Simulation summary

With r²SCAN+rVV10, we obtain for NaBF4 in I-4 a ΔHf of -3.16 eV per atom. In the lab, NaBF4 (Cmcm) shows a formation enthalpy of -1845 kJ/mol (298 K, Kubaschewski's thermochemical tables).

With r²SCAN+D4, we obtain for AgGeTeI in Pmn2₁ a ΔHf of -0.13 eV per atom.

Calculations on SnInSe in R3̄m with r²SCAN+rVV10 yield a ΔHf of -0.36 eV per atom.

With r²SCAN+rVV10, we obtain for HgAg₂SeBr₂ in Cmc2₁ a ΔHf of -0.36 eV per atom.

Calculations on ordered BaGe₀.₅Si₀.₅ in Amm2 with r²SCAN+rVV10 yield a ΔHf of -0.64 eV per atom.

Calculations on KNa₂Nb₂O₁₄P₃ in Cc with DFT (r2SCAN) yield a ΔHf of -2.58 eV per atom.

Calculations on ordered Rb₀.₅Li₀.₅F in I4̄2d with DFT (r2SCAN) yield a ΔHf of -2.98 eV per atom.

With DFT (r2SCAN), we obtain for Sn₂CdP₂ in I4₁/amd a ΔHf of -0.05 eV per atom.

Calculations on CdBa₂ in I4/mcm with DFT (r2SCAN) yield a ΔHf of -0.20 eV per atom.

With DFT (r2SCAN), we obtain for Pb₃NiY₅ in P6₃/mcm a ΔHf of -0.67 eV per atom.

With DFT (r2SCAN), we obtain for Mg2Ga2O5 in P21 a ΔHf of -2.41 eV per atom.

Calculations on Th2Sn2N2S3 in R-3m with hybrid DFT (HSE06) yield a ΔHf of -1.33 eV per atom.

Calculations on Y₃Li₄Si₄ in Immm with DFT (r2SCAN) yield a ΔHf of -0.61 eV per atom.

Calculations on In₃O₆B in R3 with DFT (r2SCAN) yield a ΔHf of -1.80 eV per atom.

With r²SCAN+rVV10, we obtain for Ir₂Sn₃Te₃ in R3̄ a ΔHf of -0.41 eV per atom.

Calculations on BaBi7Te2 in R-3m with r²SCAN+rVV10 yield a ΔHf of -0.33 eV per atom.

With rev-vdW-DF2, we obtain for Na(NH3)I in Cc a ΔHf of -0.63 eV per atom.

Calculations on Al₂Os₂Si in I4/mmm with DFT (r2SCAN) yield a ΔHf of -0.46 eV per atom.

Calculations on Bi₂TlKS₄ in P2/m with DFT (r2SCAN) yield a ΔHf of -0.71 eV per atom.

With DFT-PBEsol, we obtain for BaSr3Pt2 in R3m a ΔHf of -0.57 eV per atom.

With r²SCAN+rVV10, we obtain for Pb₂Mg₂Ba in P4/nmm a ΔHf of -0.52 eV per atom.

Calculations on K2CoCuH6 in Fm-3m with DFT (r2SCAN) yield a ΔHf of -0.06 eV per atom.

Calculations on Cu₄KAs₂ in R3̄m with r²SCAN+rVV10 yield a ΔHf of -0.22 eV per atom.

With DFT (r2SCAN), we obtain for In₂TlNi₂ in P3̄m1 a ΔHf of -0.05 eV per atom.